Simulation summary

Si2SnGe (P31m), -3% biaxial strain in the (0001) plane by PBEsol → cell length a 6.819 angstrom, unit cell dimension c 6.788 angstrom, crystallographic density Dx 4.511 g/cm³, average nearest-neighbour interatomic distance 2.396 angstrom, minimum distance from Ge to its nearest neighbors 2.337 angstrom, maximum first-shell Ge–neighbour separation r_max 2.635 angstrom
BiTaS4 (P-6m2) by r2SCAN → D(E) averaged from about 0.2 eV below to about 0.2 eV above EF 0.699 states/eV per atom
MgS (P63mc), +1% biaxial strain in the (0001) plane by LDA → directional harmonic mean hole mass ⟨1/mh*⟩⁻¹ 0.639 m₀, strain energy 1.330 meV per atom, average in-plane stress (tensile positive) 0.943 GPa
ordered ZnSe₀.₆Te₀.₄ (Imm2), uniaxially strained by -1% along [001] by PBE+D3(BJ) → mean atomic volume 25.0 Å³/atom
LuBa₂Cu₃O₆ (P4/mmm) by r²SCAN+SOC (remark: doubtful: the average over energy may be far from the value at the Fermi level itself, and can even change the other way) → D(E) averaged from about 0.4 eV below to about 0.4 eV above EF 0.358 states/eV per atom
Ga5PSb4 (P4/mmm) by PET-OMAD-S (machine-learned potential) (remark: doubtful: it relaxed to a cell whose proportions differ from the given one's by over 8%; without LO-TO splitting) → ω_max(Γ) 172 1/cm
Cd4HfSnO8 (P2/m), -0.5% biaxial strain in the (010) plane by PBEsol (remark: doubtful) → directional harmonic mean hole mass ⟨1/mh*⟩⁻¹ 1.719 m₀
GaTe, ultrathin sheet by LDA → directional harmonic mean hole mass ⟨1/mh*⟩⁻¹ 0.323 m₀
L12 Ni₃Fe by PET-OMat-S (machine-learned potential) → heat of formation -0.09 eV per atom
LaTaO₄ (Cmmm) by LAK → mean atomic volume 15.1 Å³/atom [lab value: LaTaO4 (Cmc21): volume 13.72 Å³/atom (diffraction)]
Mg₂SnGeO₄ (Cm) by rev-vdW-DF2 → cell length a 4.560 angstrom, b lattice parameter 4.384 angstrom, unit cell dimension c 10.18 angstrom, crystallographic density Dx 4.965 g/cm³, average nearest-neighbour interatomic distance 2.006 angstrom, conventional unit cell angle β 92.74 deg
Cu₂CdPbTe₄ (I-42m) by PET-OMat-S (machine-learned potential) → elastic constant C44 17.42 GPa, Poisson's ratio (Hill) 0.356, longitudinal sound velocity vl (polycrystalline) 3.087 km s⁻¹, aggregate shear-wave velocity VS 1.460 km s⁻¹, θD from the mean sound velocity 154.3 K